DFT results

Measurements on unstrained FeNi3 (Cu3Au type, Pm-3m) find a saturation moment per atom of 1.2 μB (ordered, approximate). With LDA, we obtain for L12 FeNi3 (Pm-3m) (+2% biaxial strain in the (001) plane) a net magnetization of 1.2 μ_B/atom.
Calculations on Pb2HfTiO6 (Fm-3m) (+1.2% uniaxial strain along [110]) with r2SCAN yield a cell volume per atom of 13 Å³/atom.
With PBE, we obtain for WVS2Te2 (P3m1) (+4.5% biaxial strain in the (0001) plane, other dimensions held) a net magnetization of 0.1 μ_B/atom.
With PBE, we obtain for RuSi2 (Fm-3m) (on the lattice of CoSi2) a lowest zone-center optical phonon frequency (negative if imaginary) of 379.4 cm^-1.
Calculations on Ag2Cu3AuSn2 (Pm) with CHGNet 0.3.0 (machine-learned potential) (remark: doubtful: it relaxed to a cell whose proportions differ from the given one's by over 8%) yield a cell volume per atom of 17 Å³/atom.
With PBE, we obtain for WAu (Pm-3m) a DOS within ~0.2 eV of EF of 1.288 states/eV per atom and a mean carrier speed at the Fermi energy of 3.487 10⁵ m/s.
With SevenNet-l3i5 (machine-learned potential), we obtain for MoZn3 (Pm-3m) (on the lattice of TiZn3) a polycrystalline shear modulus in the Voigt-Reuss-Hill approximation of 29.92 GPa, a polycrystalline Young's modulus (Hill) of 82.93 GPa, a C11 of 134.7 GPa, a C12 of 114.5 GPa, a C44 of 59.50 GPa and a Poisson's ratio νH in the Hill approximation of 0.386.
Measurements on unstrained CdS (F-43m) find a volume of 24.81 Å³/atom (diffraction). Calculations on zinc blende cadmium sulfide (+1% biaxial strain in the (001) plane) with CHGNet 0.3.0 (machine-learned potential) yield a cell volume per atom of 26 Å³/atom.
With MACE-MPA-0 (machine-learned potential), we obtain for ordered In0.5Al0.5SnO3 (R3) a formation energy of -1.9 eV/atom.
Calculations on tetragonal potassium hexachlorostannate with LDA yield an average electron effective mass of 0.54 m₀.
Calculations on ordered Cd0.5Zn0.5WO4 (P2) with SevenNet-l3i5 (machine-learned potential) yield a cell volume per atom of 12 Å³/atom.
In the lab, HfS2 (P-3m1) shows a band gap of 1.96 eV (n-type). With HSE06, we obtain for 1T-hafnium disulfide (P-3m1) a calculated band gap Eg of 1.6 eV.
Calculations on ordered NaTa0.5Nb0.5O3 (Pmm2) with SevenNet-0 (machine-learned potential) yield a cell volume per atom of 13 Å³/atom.
As measured, Ti3Hg (Pm-3m) has a volume of 18.07 Å³/atom (diffraction). With PET-OMat-S (machine-learned potential), we obtain for Ti3Hg (Pm-3m) a cell volume per atom of 18 Å³/atom.
Calculations on ordered In0.5Al0.5N (P3m1) (+1% uniaxial strain along [0001]) with PBE yield an a-axis lattice constant of 3.333 Å, a cell length c of 16.61 Å, a ρ_calc of 5.295 g/cc, a ⟨dNN⟩ of 1.987 Å, a shortest bond length from Al to its first coordination sphere of 1.891 Å and a distance from Al to its farthest first-shell neighbor of 2.007 Å.
With r2SCAN, we obtain for BaAu4Sb2 (R-3m) (remark: doubtful: it includes the strain energy of another functional's geometry) a formation energy of -0.4 eV/atom.
With r2SCAN, we obtain for WPt (P4/mmm) a cell volume per atom of 15 Å³/atom.
Calculations on TiSi2O6 (C2) (on the lattice of Si2GeO6) with HSE06 yield a calculated band gap Eg of 6.3 eV.
Calculations on Sr2HfSnO6 (I4/m) with AM05 (remark: doubtful) yield a harmonic average of the effective mass of holes over crystal directions of 2.121 m₀.
When unstrained Na3Sb (P63/mmc) is measured, the volume is 29.48 Å³/atom (diffraction). Calculations on hexagonal Na3Sb (P63/mmc) (-2.4% biaxial strain in the (11-20) plane) with PBEsol yield a cell volume per atom of 28 Å³/atom.
With PBE, we obtain for Cd2OFCl (Cmme) a cell volume per atom of 24 Å³/atom.
With PET-OMat-S (machine-learned potential), we obtain for ordered IrGe0.25Si0.75 (Pm) a bulk modulus B of 198 GPa.
With r2SCAN, we obtain for YLuSi2O7 (C2) a formation energy of -3.5 eV/atom.
Experimentally, unstrained Na2S (Fm-3m) has a static permittivity of 5. Calculations on antifluorite Na2S (Fm-3m) (-0.5% biaxial strain in the (001) plane) with PBE yield a static dielectric constant κ of 7.
Calculations on K5Sr2Bi3 (I4/mmm) (on the lattice of Rb5Sr2Bi3) with r2SCAN yield a ⟨dNN⟩ of 3.701 Å and an average first-shell bond length around the K site of 4.021 Å.
In experiments on unstrained TiO2 (Pbca), the volume is 10.72 Å³/atom (diffraction). With Buckingham (force field), we obtain for brookite titanium dioxide (-1% uniaxial strain along [010]) a cell volume per atom of 11 Å³/atom.
With SevenNet-l3i5 (machine-learned potential), we obtain for CaAl2TiO6 (I-42m) a formation energy of -2.8 eV/atom.
With r2SCAN, we obtain for AlB2-type yttrium diboride (+2% biaxial strain in the (0001) plane) a lowest zone-center optical phonon frequency (negative if imaginary) of 341.7 cm^-1.
With PBEsol, we obtain for ordered CdSe0.5S0.5 (P-4m2) (+2% uniaxial strain along [100], other dimensions held) an average electron effective mass of 0.07 m₀.
Calculations on MgMnV4O8 (Imm2) with PBE+U yield a maximum local spin moment of 4.550 Bohr magnetons.
With PBE, we obtain for Sc2AlAs3 (Immm) a cell volume per atom of 20 Å³/atom.
Calculations on manganese disulfide (Pnma) (+0.8% biaxial strain in the (001) plane) with PET-OMat-S (machine-learned potential) (remark: doubtful: it relaxed to a cell whose proportions differ from the given one's by over 8%) yield an energy difference ΔE with respect to the unstrained lattice of 0.943 meV per atom and a mean in-plane stress σ∥ (positive = tensile) of 1.067 GPa.